DFT results

Compound & Symmetry & System & Functional & Remark & Computed direct gap E_g,dir [eV] & measured \\
\hline
Ba₂OCl₂ & Cmmm & at the lattice parameters of Ba₂OBr₂ & r2SCAN & - & 3.606 & - \\
SnSi5 & P3m1 & - & WC & doubtful: the gap is so narrow that the bands may be crossed or inverted & 0.384 & - \\
Sc₂CdTe₄ & I4̄ & - & HSEsol & - & 2.561 & - \\
BaPbTi2O6 & Amm2 & on the lattice of BaPbSn2O6 & HSE06 & - & 4.097 & - \\
ZrHfSi₂O₈ & Immm & - & PBEsol & - & 1.607 & - \\
cubic aluminum fluoride & - & biaxial ε_∥ = -1%, (001) plane & vdW-DF-cx & - & 8.442 & unstrained AlF3 (R-3c): band gap 11.0 eV (approximate value) \\
β-quartz silica & - & biaxial ε_∥ = -3%, (0001) plane & HSE06@PBE & - & 7.487 & unstrained SiO2 (P42/mnm): optical gap 8.75 eV (single crystal, 290 K, optical absorption threshold) \\
Pt₃TeSSe₄ & - & nanosheet, uniaxially strained by +1.6% along a shortest lattice vector, transverse dimensions unchanged & HSE06@PBE & - & 1.733 & - \\